crystal & symmetry & theory & cell volume per atom [Å³/atom] & expt. \\
\hline
Y2TeSe3 & Imm2 & r2SCAN meta-GGA & 26 & - \\
BaAg2 & Imma & DFT (PBEsol) & 27 & volume = 27.99 Å³/atom (293 K, diffraction) \\
TlTaO3 & Fd-3m & r2SCAN meta-GGA & 15 & - \\
ThGeTe & P4/nmm, tetragonal & r2SCAN meta-GGA & 28 & - \\
tungsten dichloride dioxide & Fmm2, orthorhombic & r2SCAN+rVV10 & 21 & - \\
Zr6FePb2 & P-62m & r2SCAN meta-GGA & 22 & - \\
NaAgSc2O4 & P-3m1 & r2SCAN+rVV10 & 13 & - \\
Y₂CrO₆ & C2/c, monoclinic & r2SCAN meta-GGA & 12 & - \\